Calculated properties

crystal  symmetry  case  method  remark  result  measured
AlZr₃C₂ MAX phase  -  point defect P_C, 1 of 12 replaced  DFT (r2SCAN)  -  density of states within about 0.4 eV of the Fermi level 0.276 states/eV per atom  -
Gd₂GeO₅  P2₁/c, monoclinic  point defect W_Ge, 1 of 4 replaced  DFT-PBEsol  -  substitution energy 1.41 eV  -
ζ-Sn₃Cu₁₀  P6₃/m, hexagonal  point defect Ag_Cu (site 1 of 4), 1 of 20 replaced  hybrid DFT (HSE06)  -  density of states within about 0.4 eV of the Fermi level 0.176 states/eV per atom  -
BiZr₂Sc₂As  I4mm, tetragonal  point defect Pb_Bi, 1 of 5 replaced  SOGGA  doubtful: it includes the strain energy of another functional's geometry  substitution energy 0.52 eV  -
GaZnRu₂Sc₄  R3̄m, rhombohedral  point defect Al_Zn, 1 of 4 replaced  SG4  doubtful: it includes the strain energy of another functional's geometry  substitution energy -0.20 eV  -
Zr₂PbSrSe₆  Pmn2₁, orthorhombic  -  DFT (r2SCAN)  -  mean distance from Pb to its 8 nearest neighbours 3.267 Å  -
HfZr3Pd4Cu4In4  P-43m  -  DFT (r2SCAN)  -  volume 17.1 Å³/atom  -
HfMo2CrN4  Pm  neutral Hf vacancy (site 2 of 2), 32-atom cell  DFT (r2SCAN)  -  density of states within about 0.4 eV of the Fermi level 0.332 states/eV per atom; spin polarisation near the Fermi level 6.35 %; net spin moment of the cell 0.152 μB; largest spin moment on one atom 2.467 μB  -
ReO3  P6/mmm  (10-10) surface, 15.4 Å film  DFT-PBEsol  -  density of states within about 0.2 eV of the Fermi level 0.241 states/eV per atom  -
CaSrGe  P4/nmm, tetragonal  -  SevenNet-l3i5 (machine-learned potential)  -  volume 32.2 Å³/atom  CaSrGe (Pnma): volume = 30.77 Å³/atom (diffraction)
Ni₂Co₅Fe₂Si  P4/mmm, tetragonal  -  DFT-PBEsol  -  lattice constant a 2.510 Å; lattice constant c 16.70 Å; density 8.711 g/cm³; mean distance to the nearest neighbour 2.415 Å; shortest distance between two atoms 2.316 Å  -
(110)-oriented AgAt surface  F4̄3m, cubic  film thickness 9.4 Å  HISS  -  theoretical smallest direct gap 2.525 eV  -
(112̄0)-oriented Ca₂RaSb₂ surface  P3̄m1, trigonal  film thickness 10.3 Å  hybrid DFT (HSE06)  -  mean distance to the nearest neighbour 3.199 Å; distance between the film's outermost nuclei 7.744 Å; shortest distance between two atoms 3.086 Å  -
MgInVO4  Imma  Pb substituting for In, 1 in 4  OFR2  -  density of states within about 0.4 eV of the Fermi level 0.254 states/eV per atom; spin polarisation near the Fermi level 99.99 %; net spin moment of the cell 7 μB; largest spin moment on one atom 1.628 μB  -
ScTi2Ru3  P4/mmm  neutral Ti-on-Ru antisite (next to 6 Ru, 4 Sc and 4 Ti), 54-atom cell  hybrid DFT (HSE06)  -  density of states within about 0.4 eV of the Fermi level 0.300 states/eV per atom  -
GaAl₄N₃As₂  P1, triclinic  -  hybrid DFT (HSE06)  -  density 4.236 g/cm³; mean distance to the nearest neighbour 2.021 Å; lattice constant a 4.892 Å; lattice constant b 5.907 Å; lattice constant c 6.001 Å; mean distance from Ga to its 2 nearest neighbours 2.030 Å  -